crystal & space group & system & functional & volume [Å³ per atom] & measured \\
\hline
LaC9 & R-3m & no spin & r2SCAN+D4 & 10 & - \\
triclinic Ag$_{8}$MnGa$_{7}$O$_{8}$SeS$_{7}$ & P1 & - & r2SCAN & 19 & - \\
PrSmPt & Pnma & - & r2SCAN & 27 & - \\
LiNbO3-type ZnTiO3 & R3c & - & r2SCAN & 10 & - \\
AgZn2GaO4 & I-42m & - & r2SCAN & 13 & - \\
wadeite-type Tl$_{2}$TiSi$_{3}$O$_{9}$ & - & - & r2SCAN+rVV10 & 13 & - \\
monoclinic Li$_{2}$Al$_{2}$VO$_{5}$ & C2/m & - & r2SCAN+U & 8 & - \\
rhombohedral Cd$_{3}$SnSF$_{6}$ & R3m & - & r2SCAN+rVV10 & 15 & - \\
LuNiSn & Pnma & - & r2SCAN & 19 & - \\
tetragonal Ti$_{6}$Ni$_{17}$Ge$_{4}$Si$_{3}$ & I4mm & - & r2SCAN & 12 & - \\
CuV2O6 & P-1 & - & r2SCAN+U+rVV10 & 13 & - \\
rhombohedral Ta$_{3}$C$_{2}$ & R3m & - & r2SCAN & 13 & - \\
Y3ScO6 & R-3 & - & r2SCAN & 14 & - \\
monoclinic Ca$_{2}$Ni$_{3}$O$_{8}$ & C2/m & - & r2SCAN+U+rVV10 & 11 & - \\
Ca2Zr10Bi2N5 & I-4m2 & - & r2SCAN & 19 & - \\
tetragonal TiRu$_{4}$Ga$_{5}$ & P4/nmm & - & r2SCAN & 14 & - \\
triclinic K$_{4}$Sr$_{4}$BiV$_{3}$O$_{16}$ & P1 & - & r2SCAN+U & 16 & - \\
orthorhombic GeAs$_{2}$Te$_{5}$ & Pnma & - & PBEsol & 37 & - \\
Tl2MgB4O10 & P21/c & - & r2SCAN & 9 & - \\
trigonal GeTe$_{3}$ & P$\bar{3}$m1 & - & r2SCAN+rVV10 & 28 & - \\
hexagonal RbHf$_{2}$Zr$_{2}$N$_{5}$ & P6$_{3}$/mmc & - & r2SCAN & 13 & - \\
monoclinic GaAl$_{2}$Sb$_{3}$ & Cc & - & r2SCAN+rVV10 & 29 & - \\
K2BaNi2TeO9 & P63/mmc & - & r2SCAN+U & 14 & - \\
orthorhombic Ca$_{2}$Al$_{2}$SiO$_{7}$ & P2$_{1}$2$_{1}$2$_{1}$ & - & r2SCAN & 12 & Ca2Al2SiO7 (P-421m): volume 12.57 Å³/atom (diffraction) \\